DFT results

We ran PET-OMat-S (machine-learned potential) on In2AsAl2N5 (space group R3m) and found that its C44 is 55.94 GPa, its Poisson's ratio (Hill) is 0.328, its aggregate compressional wave velocity VP is 6.064 km/s, its isotropic aggregate VS is 3.071 km/s and its Debye temperature (elastic) is 430.6 K.
When Ti2SiGe (space group Pmmm, No. 47) is calculated with DFT (LDA) (remark: doubtful), the N(EF) is 0.514 states/eV per atom.
When LaCd4 (space group I4/mmm, No. 139) (+3.6% [100]/[001] shear strain) is calculated with DFT (LDA), the electronic density of states near the Fermi level (within about 0.2 eV) is 0.730 states/eV per atom, the total energy per atom referenced to zero strain is 2.758 meV per atom and the shear component of the stress tensor is 0.975 GPa.
In the lab, YTaO4 (P2/c) shows a volume of 12.25 Å³/atom (diffraction). When fergusonite yttrium tantalate (space group C2/c, No. 15) is calculated with DFT (r2SCAN), the cell volume per atom is 12.3 A^3/atom.
We ran DFT (PBEsol) on DyZnTl (space group P63/mmc, No. 194) and found that its formation enthalpy is -0.38 eV per atom.
When CdS (F-43m) is measured, a = 5.818 Å (β (cubic)) and the density is 4.82 g/cm³ (cubic). We ran DFT (PBE) on zinc-blende CdS (space group F-43m) and found that its unit cell dimension a is 5.916 Å, its density ρ is 4.635 g/cc, its mean nearest-neighbour (NN) spacing is 2.562 Å, its minimum first-shell distance around Cd is 2.562 Å and its longest Cd–X distance (X = first-shell neighbor) is 2.562 Å.
When an atomically thin sheet of W2SeTe3 is calculated with HSE06@PBE (remark: doubtful), the CBM depth below vacuum is 3.09 eV.
We ran PET-MAD-S 1.6 (machine-learned potential) on Ga2NP (space group P3m1) and found that its C44 is 53.51 GPa.
When potassium plumbate (K2PbO3) (space group Cmcm, No. 63) is calculated with DFT (r2SCAN), the electron band mass is 0.49 m_0.
We ran DFT (r2SCAN) on KCr3Mn4O12 (space group Im-3, No. 204) and found that its highest spin magnetic moment among all atomic sites is 3.470 Bohr magnetons.
When CdHgZn2S4 (space group Cm, No. 8) (-2% (100) biaxial strain) is calculated with DFT (PBEsol), the unit cell dimension a is 13.47 Å, the unit-cell parameter b is 3.871 Å, the cell length c is 6.694 Å, the density ρ is 5.519 g/cc, the mean nearest-neighbour (NN) spacing is 2.358 Å and the minimum first-shell distance around Hg is 2.487 Å.
We ran PET-OMAD-S (machine-learned potential) on TaWGe2 (space group R-3m) and found that its C44 is 106.3 GPa, its Poisson's ratio (Hill) is 0.409, its aggregate compressional wave velocity VP is 4.180 km/s, its isotropic aggregate VS is 1.643 km/s and its Debye temperature (elastic) is 215.6 K.
When GeSi3O8 (space group Cmmm, No. 65) (+1.6% (001) biaxial strain, out-of-plane dimension fixed) is calculated with DFT (PBE), the electron band mass is 0.40 m_0.
When BaNb3O6 (space group R3m, No. 160) (+1% [0001] uniaxial strain) is calculated with PET-OMat-S (machine-learned potential), the total energy per atom referenced to zero strain is 1.027 meV per atom and the uniaxial tensile stress (negative in compression) is 2.439 GPa.
We ran DFT (PBEsol) on GeTiO4 (space group Pmmm, No. 47) (at the lattice parameters of GeSiO4) and found that its mean nearest-neighbour (NN) spacing is 1.826 Å and its mean distance between the titanium site and the 6 closest atoms is 1.854 Å.
When an atomically thin sheet of germanium selenide (GeSe) (in-plane strain: +6%, biaxial) is calculated with DFT (r2SCAN), the hole conductivity effective mass (directional harmonic mean) is 0.443 m_0.
When L12 yttrium trialuminide is calculated with AM05, the cell volume per atom is 18.7 A^3/atom.
When InBi (space group P4/nmm) (-2.4% uniaxial strain along [001]) is calculated with PET-OMat-S (machine-learned potential) (remark: without LO-TO splitting), the ω_max(Γ) is 120 cm-1.
When LaNiGa2 (space group Cmmm, No. 65) (+2.25% (001) biaxial strain) is calculated with MACE-MPA-0 (machine-learned potential), the cell volume per atom is 20.6 A^3/atom.
When Pb2BiNbO6 (space group Pmm2, No. 25) (at the lattice parameters of Ba2BiNbO6) is calculated with DFT (PBE), the theoretical minimum vertical band gap is 1.651 eV.
When YGa3 (space group Pm-3m, No. 221) (at the lattice parameters of ScGa3) is calculated with DFT (PBEsol), the electronic density of states near the Fermi level (within about 0.2 eV) is 0.390 states/eV per atom.
We ran MACE-MPA-0 (machine-learned potential) on K2ReCl3Br3 (space group R3m, No. 160) (remark: without LO-TO splitting) and found that its ω_max(Γ) is 299 cm-1.
When TiSnS4 (space group I-4, No. 82) is calculated with PET-OMAD-S (machine-learned potential), the bulk modulus B0 is 13 GPa.
When ZnPbO2 (space group P4mm, No. 99) is calculated with vdW-DF-cx (remark: doubtful: it relaxed to a cell whose proportions differ from the given one's by over 8%), the cell volume per atom is 14.9 A^3/atom.